Within rVV10, NiCu2Al [F-43m] (at 3 GPa) is found to have a frequency of the lowest Γ-point optical mode (negative values denote imaginary frequencies) of 176.4 cm^-1.
Within HSE06, α-cristobalite SiO2 ((110) biaxial strain, ε_∥ = +3%, ε_⊥ = 0) is found to have a calculated minimum vertical band gap of 7.498 eV. Measurements on unstrained SiO2 (P42/mnm) find an optical gap of 8.75 eV (single crystal, 290 K, optical absorption threshold).